First-principles data

[GW (G0W0@PBE)] monoclinic W3MoS6Te2 in Pm, no. 6: calculated bandgap energy = 1.00 eV
[PBEsol] alpha-lead(II) fluoride, (010) face, 9.6-Å-thick slab: calculated bandgap energy = 4.13 eV; vs experiment: bulk PbF2 (cubic, Fm-3m): band gap 5.0 eV
[HSE06@PBE] CaZnHf2O4F4 in Cm: calculated bandgap energy = 5.92 eV
[optB88-vdW] orthorhombic TiNbO4 in Cmmm, no. 65, (100) face, 6.7-Å-thick slab: calculated bandgap energy = 0.00 eV
[PBE] Tl2HF, sheet: calculated bandgap energy = 1.55 eV
[HSE06@PBE] trigonal Cd2ZnSeTe2 in P3m1, no. 156, (11-20) face, 6.6-Å-thick slab: calculated bandgap energy = 2.25 eV
[HSEsol] Li3Sb in Fm-3m, (110) surface, 4.6 Å film: calculated bandgap energy = 1.14 eV; vs experiment: bulk Li3Sb (β, Fm-3m): band gap 1.25 eV
[PBE+D3(BJ)] wurtzite aluminum phosphide in P63mc, no. 186: calculated bandgap energy = 1.93 eV; vs experiment: AlP (F-43m): band gap 2.45 eV (300 K, indirect)
[r2SCAN] AlB2N3, sheet: calculated bandgap energy = 4.36 eV
[PBE0] MoW2O9 in Cmmm: calculated bandgap energy = 1.98 eV
[HSE03] Sn2ZnO3 in P21/m, sheet, 2 layers: calculated bandgap energy = 2.16 eV
[HSE06@PBE] 1T-tin diselenide, sheet, layer count 3: calculated bandgap energy = 1.24 eV; vs experiment: bulk SnSe2 (1T layered hexagonal (trigonal), P-3m1): band gap 1.0 eV (optical absorption)